Simulation summary

magnesium monoxide (MgO) (Fm-3m), +1.6% isotropic strain within the (001) plane
functional: DFT (PBEsol)
CBM effective mass: 0.34 m_e

cubic aluminum monophosphide
functional: DFT-LDA
mean high-frequency relative permittivity: 8.369
long-wavelength index of refraction (isotropic average): 2.893
birefringence Δn (ne − no): 0.000
measured: electronic permittivity = 7.54, refractive index = 3 (zincblende, at 500 nm)

HfSnS4 (hafnium tin sulfide) (Cm)
functional: DFT-LDA
remark: doubtful: it includes the strain energy of another functional's geometry
ΔEf: -0.89 eV atom⁻¹

AlNbO2Se2 (Cmmm)
functional: DFT (PBEsol)
ρ_calc: 5.627 g/cc
average distance from each atom to its closest neighbor: 2.119 Å
length of lattice vector a: 6.154 Å
b-axis length: 8.728 Å
unit-cell edge length c: 3.405 Å
mean distance between the niobium site and the 4 closest atoms: 2.083 Å

Ba2YGaS5 (Cmc21), -0.5% biaxial strain in the (010) plane
functional: DFT (PBEsol)
volume: 25.3 Å^3/atom

Pt-Hg-In compound PtHgIn (P3m1), P3m1 ordered phase, 67% dissimilar pairs
functional: DFT (PBEsol)
average DOS within approximately ±0.4 eV of the Fermi level: 0.392 states/eV per atom

BiRuTi2O6 (bismuth ruthenium titanium oxide) (R3)
functional: AM05
ΔEf: -1.96 eV atom⁻¹

2H beta-gallium monoselenide
functional: r²SCAN+D3(BJ)
ΔEf: -0.68 eV atom⁻¹
measured: GaSe (phase not stated): formation enthalpy = -161.2 kJ/mol